First-principles data

1. Pb2TiTaO6 (Fm-3m), at 4 GPa: r2SCAN volume 12.6 A^3/atom
2. cubic perovskite SrZrO₃, at 4.5 GPa: PBEsol volume 13.7 A^3/atom; vs expt.: SrZrO3 (Pnma) at ambient pressure: volume 13.79 Å³/atom (diffraction)
3. Pt8Ge3Si5 (Pm), -1% biaxial strain in the (001) plane: SevenNet-l3i5 (machine-learned potential) volume 16.0 A^3/atom
4. Ni3Cu4 (C2/m), +0.5% uniaxial strain along [010]: PET-OMat-S (machine-learned potential) volume 11.3 A^3/atom
5. TaNbSe3 (P21/m), at 4 GPa: PET-MAD-S 1.6 (machine-learned potential) volume 19.7 A^3/atom
6. ordered Ge₀.₅Si₀.₅O₂ (I4₁md), -1% biaxial strain in the (001) plane: CHGNet 0.3.0 (machine-learned potential) volume 8.7 A^3/atom
7. ramsdellite MnO₂: PBE volume 10.2 A^3/atom; vs expt.: volume 9.96 Å³/atom (diffraction)
8. Ru2 Ta3 (P4/mmm), +0.5% biaxial strain in the (100) plane: PET-MAD-S 1.6 (machine-learned potential) volume 16.2 A^3/atom
9. ordered Cs₀.₅Rb₀.₅SrI₃ (P4/mmm): SevenNet-l3i5 (machine-learned potential) volume 53.7 A^3/atom
10. Al5 V1 (R3̄c), +2% biaxial strain in the (0001) plane: PET-MAD-S 1.6 (machine-learned potential) volume 15.4 A^3/atom
11. ScGa3O6 (R3), +2.25% uniaxial strain along [11-20]: GFN1-xTB (tight binding) volume 10.2 A^3/atom
12. Al1 B1 N3 Sc1 (P3m1): PBE volume 10.4 A^3/atom